Calculated properties

Within PBEsol, Mn3Ni5 (Cmmm, no. 65) (ε_[010] = +2%, uniaxial) is found to have an atomic volume of 11 Å^3/atom.
C5H8F4N2O (C2/c, no. 15) (at 0.5 GPa) was studied in rVV10, where its atomic volume equals 8 Å^3/atom. In the lab, C5H8F4N2O (C2/c) at ambient pressure shows a volume of 9.04 Å³/atom (93 K, diffraction).
Within SevenNet-0+D3(BJ) (machine-learned potential), As2S2Se (R3m, no. 160) ((0001) biaxial strain, ε = +0.5%) is found to have an atomic volume of 21 Å^3/atom.
Sr8Ir4CoCu3 (R3m, no. 160) was studied in SevenNet-0 (machine-learned potential), where its atomic volume equals 34 Å^3/atom.
LaV2Si2C (P4/mmm, no. 123) was studied in vdW-DF3-opt1, where its atomic volume equals 15 Å^3/atom.
TaFe4Au (F-43m, no. 216) was studied in HSE06 (remark: doubtful), where its atomic volume equals 14 Å^3/atom.
LiCu2F6 (P321, no. 150) was studied in PBEsol (remark: doubtful: two programs disagree under PBEsol), where its atomic volume equals 10 Å^3/atom.
Ba2CoAl (R3m, no. 160) was studied in HSE06, where its atomic volume equals 36 Å^3/atom.